Calculations on the Fe-Co-Ni compound Fe₃CoNi₁₂ (space group P4/mmm, No. 123) with GGA-PBEsol yield an average DOS within approximately ±0.4 eV of the Fermi level of 1.016 states/eV per atom, a DOS spin polarization near EF of -65.21 %, a G_VRH of 112.7 GPa, an isotropic Young's modulus in the Voigt–Reuss–Hill (VRH) scheme of 290.5 GPa, an elastic stiffness coefficient c11 of 322.8 GPa and an elastic stiffness coefficient c12 of 184.4 GPa.

Calculations on the titanium nitride Ti₄N₃ (space group I4/mmm, No. 139) with rev-vdW-DF2 yield a ΔHf of -1.74 eV atom⁻¹.

Calculations on the strontium copper bismuth antimonide Sr₂Cu₂BiSb (space group P-4m2, No. 115) (cell parameters taken from Ca₂Cu₂BiSb) with r²SCAN yield an elastic stiffness coefficient c33 of 164.9 GPa, an elastic stiffness coefficient c44 of 23.25 GPa, a ν_VRH of 0.308, a longitudinal wave velocity of the polycrystalline aggregate of 4.146 km s⁻¹, a transverse sound velocity vt of the polycrystalline aggregate of 2.183 km s⁻¹ and a θD from the mean sound velocity of 253.3 K.

Calculations on Cd₃Hg₄SSe₆ (space group Cm, No. 8) with PET-MAD-S 1.6 (machine-learned potential) yield a volume of 28.8 A^3/atom.

With GGA-PBEsol, we obtain for GeHf₃Si₂V₃ (space group P-62m, No. 189) a transverse sound velocity vt of the polycrystalline aggregate of 2.970 km s⁻¹ and a θD from the mean sound velocity of 392.9 K.

With r²SCAN, we obtain for the Cu-Al-Sn compound Cu₁₀AlSn (space group P-62m, No. 189) (remark: doubtful) an index of refraction at 589 nm of 1.119.

With r²SCAN, we obtain for the Nb-Cu-Al compound NbCu₃Al (space group Cmcm, No. 63) (uniaxial [001] strain of +1.5%, laterally clamped) an average DOS within approximately ±0.2 eV of the Fermi level of 0.448 states/eV per atom, a total energy per atom referenced to zero strain of 2.510 meV atom⁻¹ and a uniaxial stress (tension positive) of 3.879 GPa.

With r²SCAN, we obtain for Cd₃SSnTe₃ (space group Cm, No. 8) a hole eff. mass (directional harmonic avg.) of 0.588 mₑ.

With GGA-PBEsol, we obtain for Ag₂GeSe₈SiSn₂ (space group C2, No. 5) (-2% biaxial strain parallel to (010)) an average DOS within approximately ±0.4 eV of the Fermi level of 0.359 states/eV per atom, a total energy per atom referenced to zero strain of 0.918 meV atom⁻¹ and an average in-plane stress (tensile positive) of -0.279 GPa.

Experimentally, NpSe (Fm-3m) has an ordered moment of 1.3 μB (for Np). With GGA-PBEsol, we obtain for NaCl-type neptunium monoselenide an average DOS within approximately ±0.2 eV of the Fermi level of 3.543 states/eV per atom, an average Fermi velocity of 1.011 10⁵ m/s, a DOS spin polarization near EF of 84.53 % and a highest spin magnetic moment among all atomic sites of 3.595 μ_B.

With r²SCAN, we obtain for Pt2Si3 (space group P63/mmc) (+3% biaxial strain in the (10-10) plane, other dimensions held) an average nearest-neighbor distance of 2.502 angstrom, a smallest first-neighbour distance of platinum of 2.456 angstrom and a maximum first-shell Pt–neighbour separation r_max of 2.809 angstrom.

Calculations on the strontium magnesium platinum silicide SrMg₂Pt₄Si₄ (space group I-42m, No. 121) (pressure: 5 GPa) with TM yield an average DOS within approximately ±0.4 eV of the Fermi level of 0.281 states/eV per atom.

With HSE, we obtain for the vanadium indium oxide V₂InO₆ (space group C2/m, No. 12) (+1.5% biaxial strain parallel to (001)) a highest spin magnetic moment among all atomic sites of 0.583 μ_B.

Calculations on Cd₅SSeTe₃ (space group Cm, No. 8) (+4.5% biaxial (001) strain at constant perpendicular cell length) with PBE0 yield a calculated bandgap energy of 1.65 eV.

With r²SCAN, we obtain for AlO₃Si (space group P-31m, No. 162) (uniaxially strained by -1% along [1-100]) a volume of 10.7 A^3/atom.

With GGA-PBEsol, we obtain for the Zr-Ta-Sn compound Zr₃TaSn₂ (space group P-3m1, No. 164) a volume of 20.7 A^3/atom.

With GGA-PBEsol, we obtain for Ag3NbS3Se (space group R3m) an elastic stiffness coefficient c13 of 22.43 GPa, an elastic stiffness coefficient c33 of 38.88 GPa, an elastic stiffness coefficient c44 of 20.37 GPa, a ν_VRH of 0.289, a longitudinal wave velocity of the polycrystalline aggregate of 3.218 km s⁻¹ and a transverse sound velocity vt of the polycrystalline aggregate of 1.753 km s⁻¹.

As measured, unstrained Al3Cu4 (monoclinic) has a band gap of 0 eV (metallic, no gap). Calculations on Al3Cu4 (space group I4/mmm) (-0.5% uniaxial strain along [001]) with optPBE-vdW yield a calculated bandgap energy of 0.00 eV.

Calculations on the Ru-Ni-Pt-Al compound Ru₄NiPt₃Al₈ (space group I4/mmm, No. 139) with r²SCAN yield a ΔHf of -0.97 eV atom⁻¹.

With r²SCAN, we obtain for the Pd-Fe-Al compound Pd₆FeAl₂ (space group Fmmm, No. 69) an average DOS within approximately ±0.2 eV of the Fermi level of 0.522 states/eV per atom, a DOS spin polarization near EF of -40.70 % and a highest spin magnetic moment among all atomic sites of 3.361 μ_B.

With HISS, we obtain for the hafnium cobalt nickel silicide Hf₄CoNi₃Si₄ (space group Pmm2, No. 25) a volume of 16.1 A^3/atom.

Calculations on Zr4Nb4Mo (space group I4/mmm) with PET-OMat-S (machine-learned potential) (remark: without LO-TO splitting) yield a top zone-centre optical mode of 196 cm⁻¹.

With GGA-PBEsol, we obtain for Ru3Ni (space group Imm2) a transverse sound velocity vt of the polycrystalline aggregate of 3.539 km s⁻¹ and a θD from the mean sound velocity of 504.1 K.

Calculations on IMgSbTe₂ (space group C2/m, No. 12) with HSE yield a calculated minimum direct energy gap of 1.841 eV.